DFT results

Hf2Ti2CN3 [P-3m1, trigonal] by GGA-PBEsol → volume per atom 11 Å^3/atom
Mg2SiGePSb3 [P1, triclinic] by r²SCAN → volume per atom 28 Å^3/atom
chalcopyrite ZnSnAs2 [I-42d] by MACE-MPA-0 (machine-learned potential) → volume per atom 26 Å^3/atom; vs measured: volume = 25.04 Å³/atom (diffraction)
TaVC [Cm] by r2SCAN+SOC → volume per atom 12 Å^3/atom
PbSiGe4 [Cc, monoclinic] by PET-OMat-S (machine-learned potential) → volume per atom 26 Å^3/atom
Mg2Pb4S5Se [Pmm2, orthorhombic] by GGA-PBEsol → volume per atom 24 Å^3/atom
TiNbGa6 [P4/mmm, tetragonal] by r²SCAN → volume per atom 16 Å^3/atom
Cu2ZnSiS2Te2 [C2, monoclinic] by r2SCAN+SOC → volume per atom 22 Å^3/atom
MgAuZn2Se4 [I-42m] by WC → volume per atom 24 Å^3/atom
rhombohedral LaGaO3 by MS0 → volume per atom 12 Å^3/atom; vs measured: volume = 11.91 Å³/atom (diffraction)
Ba5Au2O8 [I4/mmm, tetragonal] by r²SCAN → volume per atom 18 Å^3/atom
Ga2Al2PAs3 [Fmm2, orthorhombic], -0.75% biaxial strain parallel to (001) by OFR2 → volume per atom 22 Å^3/atom
K2CdSnS4 [I-42m, tetragonal], +1.5% biaxial strain parallel to (110) by GGA-PBEsol → volume per atom 25 Å^3/atom
GdCu2In [Fm-3m] by LDA+U → volume per atom 17 Å^3/atom; vs measured: volume = 18.31 Å³/atom (diffraction)
Ga2NAs [P3m1, trigonal], +1.5% biaxial strain parallel to (11-20) by LDA → volume per atom 17 Å^3/atom
In2Al3As3Bi2 [Imm2] by PET-OMat-S (machine-learned potential) → volume per atom 30 Å^3/atom